Simulation summary

## hexagonal Laves phase TaFe₂
LAK results
E_f: 0.0 eV atom⁻¹
experimental value: formation enthalpy = -13.8 kcal/mol (298 K)

## TlGaTe₂ in I4/mcm
r²SCANh results
E_f: -0.5 eV atom⁻¹

## Cs₅P₅Se₁₂ in P4̄
r²SCAN results
E_f: -0.7 eV atom⁻¹

## yttrium iron garnet (Y₃Fe₅O₁₂)
rVV10 results
E_f: -2.4 eV atom⁻¹
experimental value: formation enthalpy = -4980 kJ/mol (cubic garnet, powder, 298 K, oxide melt drop solution calorimetry)

## InI in Cmcm
r²SCAN+rVV10, corrected for spin-orbit coupling results
E_f: -0.5 eV atom⁻¹
experimental value: formation enthalpy = -116.3 kJ/mol (298 K)

## senarmontite (Sb₂O₃)
GGA-PBE results
E_f: -1.3 eV atom⁻¹
experimental value: formation enthalpy = -336.8 kcal/mol for Sb4O6 (senarmontite, cubic)

## MnNb2O6 in Pbcn
r²SCAN results
E_f: -2.8 eV atom⁻¹

## C15 YFe2 in Fd-3m
BLYP results
E_f: -0.1 eV atom⁻¹

## A15 V₃Sn
rVV10 results
E_f: 0.0 eV atom⁻¹
experimental value: formation enthalpy = -66.9 kJ/mol (cubic, 298 K)

## AlO(OH) in Pmn21
vdW-DF3-opt2 results
E_f: -2.5 eV atom⁻¹
experimental value: Al2O3(H2O) (α-Al2O3·H2O): formation enthalpy = -471.8 kcal/mol (298.16 K)

## wurtzite CdS in P63mc
r²SCANh results
E_f: -0.8 eV atom⁻¹
experimental value: formation enthalpy = -162 kJ/mol (α (hexagonal), 298 K)

## CsBi₃Se₅ in Pnma
AM05 results
E_f: -0.6 eV atom⁻¹

## LaVO₄ in P2₁/c
PBE+D3 results
E_f: -3.0 eV atom⁻¹

## La₃Ni in Pnma
r²SCAN results
E_f: -0.2 eV atom⁻¹
experimental value: formation enthalpy = -52.1 kJ/mol, or -0.135 eV/atom

## tetragonal Ta₅Si₃
HSE06, corrected for spin-orbit coupling results
E_f: -0.7 eV atom⁻¹
experimental value: formation enthalpy = -419.2 kJ/mol (powder, Knudsen effusion or EMF measurements)

## perovskite YTiO₃ in Pnma
vdW-DF3-opt2 results
E_f: -3.5 eV atom⁻¹

## rhombohedral Bi2Se3 in R-3m
PBE+D3 results
E_f: -0.4 eV atom⁻¹
experimental value: formation enthalpy = -33.5 kcal/mol (298 K, high-temperature calorimetry)

## Ca5(PO4)3F in P63/m
r²SCAN0 results
E_f: -3.3 eV atom⁻¹
experimental value: formation enthalpy = -13744 kJ/mol for Ca10(PO4)6F2 (apatite, 298.15 K)

## CdSb in Pbca
RPBE results
E_f: -0.1 eV atom⁻¹
experimental value: formation enthalpy = -15.1 kJ/mol (298 K)

## IrSe2 in Pnma
rev-vdW-DF2 results
E_f: -0.3 eV atom⁻¹

## B11 TiAg in P4/nmm
OFR2 results
E_f: -0.1 eV atom⁻¹
experimental value: formation enthalpy = -3.199 kJ/mol (powder, direct synthesis calorimetry)

## Ba₂YInSe₅ in Cmc2₁
BLYP results
E_f: -1.7 eV atom⁻¹

## antifluorite Rb2S in Fm-3m
PET-OMat (a learned potential that was trained on PBE), at its own relaxed structure and not DFT's results
E_f: -1.0 eV atom⁻¹
experimental value: formation enthalpy = -361 kJ/mol (298 K)

## PrH2 in Fm-3m
LAK results
E_f: -0.7 eV atom⁻¹
experimental value: formation enthalpy = -200 kJ/mol (single crystal, 298 K)

## tetragonal Mn2B in I4/mcm
r²SCAN+D4 results
E_f: -0.3 eV atom⁻¹
experimental value: formation enthalpy = -91.6 kJ/mol (tetragonal, 298 K)

## FeOCl in Pmmn, at the r2SCAN+U+rVV10 geometry
RPA results
remark: from ferromagnetic bcc Fe, O₂ molecules and Cl₂ molecules
E_f: -1.4 eV atom⁻¹
experimental value: formation enthalpy = -414.2 kJ/mol (powder, 298 K, calorimetry)

## gadolinium gallium garnet (Gd₃Ga₅O₁₂)
HSEsol results
E_f: -2.7 eV atom⁻¹

## LaPO₄ in P2₁/c
PET-OMATPES (a learned potential that was trained on r²SCAN), at its own relaxed structure and not DFT's results
E_f: -3.3 eV atom⁻¹
experimental value: formation enthalpy = -1994 kJ/mol (powder, 298 K, oxide melt solution calorimetry)

## CaI2 in P-3m1
RPBE results
E_f: -1.6 eV atom⁻¹
experimental value: formation enthalpy = -536.8 kJ/mol (298.15 K)

## green phase BaSm₂CuO₅
PBE+D3 results
E_f: -2.7 eV atom⁻¹

## Si₂ON₂ in Cmc2₁
vdW-DF2 results
E_f: -1.6 eV atom⁻¹
experimental value: formation enthalpy = -925 kJ/mol (sinoite, 298.15 K)

## double perovskite Ca₂InNbO₆
RPBE results
E_f: -2.4 eV atom⁻¹